{"compound": "trigonal Hf3Nb3Al6C10", "space_group": "No. 164", "method": "SevenNet-l3i5 (machine-learned potential)", "cell volume per atom [Å³ per atom]": 11.7}
{"compound": "monoclinic AuScBr4", "space_group": "No. 12", "method": "PET-MAD-S 1.6+D3(BJ) (machine-learned potential)", "cell volume per atom [Å³ per atom]": 28.1}
{"compound": "NiAs-type TiSb", "system": "initial space group P63/mmc", "experiment": "volume = 22.91 Å³/atom (diffraction)", "method": "DFT (PBEsol)", "cell volume per atom [Å³ per atom]": 21.3}
{"compound": "rhombohedral LiHNb2O6", "space_group": "No. 146", "system": "external pressure of 6 GPa", "method": "MACE-MPA-0 (machine-learned potential)", "cell volume per atom [Å³ per atom]": 9.9}
{"compound": "hexagonal CdTe", "system": "external pressure of 1.5 GPa", "experiment": "CdTe (F-43m) at ambient pressure: volume = 34.01 Å³/atom (diffraction)", "method": "Stillinger-Weber (force field)", "cell volume per atom [Å³ per atom]": 32.8}
{"compound": "trigonal B3PAsSb", "space_group": "No. 156", "method": "DFT (PBE)", "cell volume per atom [Å³ per atom]": 14.6}
{"compound": "monoclinic Ti3NbNi2Al6", "space_group": "No. 10", "method": "DFT (PBEsol)", "cell volume per atom [Å³ per atom]": 14.6}
{"compound": "tetragonal Sr2ScNbO6", "space_group": "No. 87", "system": "+3% axial strain in the [100] direction", "method": "LAK", "cell volume per atom [Å³ per atom]": 13.6}
{"compound": "low-cristobalite AlPO4", "space_group": "C2221", "experiment": "AlPO4 (P3121): volume = 12.89 Å³/atom (diffraction)", "method": "SevenNet-l3i5 (machine-learned potential)", "cell volume per atom [Å³ per atom]": 16.0}
{"compound": "monoclinic PtNi3Ti2Si2", "space_group": "No. 6", "system": "-1.2% axial strain in the [001] direction", "method": "DFT (PBEsol)", "cell volume per atom [Å³ per atom]": 12.7}
{"compound": "graphite (C)", "space_group": "No. 194", "system": "-2.4% (0001) biaxial strain", "experiment": "unstrained C (P63/mmc): volume = 8.82 Å³/atom (diffraction)", "method": "DFT (LDA)", "cell volume per atom [Å³ per atom]": 8.1}
{"compound": "tetragonal YFe4B4", "space_group": "No. 86", "method": "DFT (PBE)", "cell volume per atom [Å³ per atom]": 10.2}
{"compound": "molybdomenite (PbSeO3)", "experiment": "volume = 16.00 Å³/atom (diffraction)", "method": "DFT (LDA)", "cell volume per atom [Å³ per atom]": 15.0}
{"compound": "Sc2Ti2O7", "space_group": "C2/m", "system": "+0.75% uniaxial strain along [100]", "method": "rigid-ion Morse (force field)", "cell volume per atom [Å³ per atom]": 13.2}
{"compound": "RuCrCoSi", "space_group": "F-43m", "method": "MACE-MPA-0 (machine-learned potential)", "cell volume per atom [Å³ per atom]": 12.2}
{"compound": "rhombohedral ordered Sn0.125Si0.875", "space_group": "No. 160", "method": "DFT (r2SCAN)", "cell volume per atom [Å³ per atom]": 21.8}
{"compound": "monoclinic TaNb2AsO10", "space_group": "No. 6", "method": "DFT (PBEsol)", "cell volume per atom [Å³ per atom]": 13.2}
{"compound": "VO2", "space_group": "I4/mmm", "experiment": "VO2 (P21/c): volume = 9.84 Å³/atom (diffraction)", "method": "PET-OMat-S (machine-learned potential)", "cell volume per atom [Å³ per atom]": 24.8}
{"compound": "PbB2GeO6", "space_group": "R-3", "system": "-1% biaxial strain in the (0001) plane", "method": "CHGNet 0.3.0 (machine-learned potential)", "cell volume per atom [Å³ per atom]": 11.5}
{"compound": "cubic ZrW2", "space_group": "No. 227", "system": "-3.6% (001) biaxial strain", "experiment": "unstrained ZrW2 (Fd-3m): volume = 18.36 Å³/atom (diffraction)", "method": "PW91", "cell volume per atom [Å³ per atom]": 18.1}
{"compound": "rhombohedral LiOsO3", "space_group": "No. 167", "system": "-1.5% (10-10) biaxial strain", "method": "PET-MAD-S 1.6 (machine-learned potential)", "cell volume per atom [Å³ per atom]": 9.6}
{"compound": "tetragonal YOCl", "space_group": "No. 129", "system": "-1.5% (001) biaxial strain", "experiment": "unstrained YOCl (P4/nmm): volume = 16.75 Å³/atom (diffraction)", "method": "DFT (PBEsol)", "cell volume per atom [Å³ per atom]": 16.2}
{"compound": "trigonal ordered Cd0.5Zn0.5Te", "space_group": "No. 156", "method": "DFT (PBE)", "cell volume per atom [Å³ per atom]": 32.7}
{"compound": "Zn8S7Se", "space_group": "P3m1", "system": "at 15 GPa", "method": "Stillinger-Weber (force field)", "cell volume per atom [Å³ per atom]": 18.3}
{"compound": "orthorhombic Ta3As5", "space_group": "No. 47", "method": "DFT (PBE)", "cell volume per atom [Å³ per atom]": 17.3}
{"compound": "orthorhombic PtSi2C2Sn", "space_group": "No. 44", "method": "DFT (PBE)", "cell volume per atom [Å³ per atom]": 14.4}
{"compound": "TaW2N3", "space_group": "Amm2", "system": "+1.5% biaxial strain in the (100) plane", "method": "DFT (PBEsol)", "cell volume per atom [Å³ per atom]": 10.5}
{"compound": "rhombohedral Ni2Cu3", "space_group": "No. 166", "system": "+2% axial strain in the [0001] direction", "method": "DFT (PBEsol)", "cell volume per atom [Å³ per atom]": 11.0}
{"compound": "Pb3Ge2Te5", "space_group": "R-3m", "method": "PET-OMat-S (machine-learned potential)", "cell volume per atom [Å³ per atom]": 31.9}
{"compound": "hexagonal TaRuN2", "space_group": "No. 174", "method": "PET-OMat-S (machine-learned potential)", "cell volume per atom [Å³ per atom]": 11.3}
{"compound": "monoclinic BaLaBiCl8", "space_group": "No. 5", "system": "-1% axial strain in the [010] direction", "method": "PET-OMat-S+D3(BJ) (machine-learned potential)", "cell volume per atom [Å³ per atom]": 26.0}
{"compound": "orthorhombic Ge2SiC", "space_group": "No. 25", "system": "+1% axial strain in the [010] direction", "method": "PET-MAD-S 1.6 (machine-learned potential)", "remark": "doubtful: it relaxed to a cell whose proportions differ from the given one's by over 8%", "cell volume per atom [Å³ per atom]": 16.0}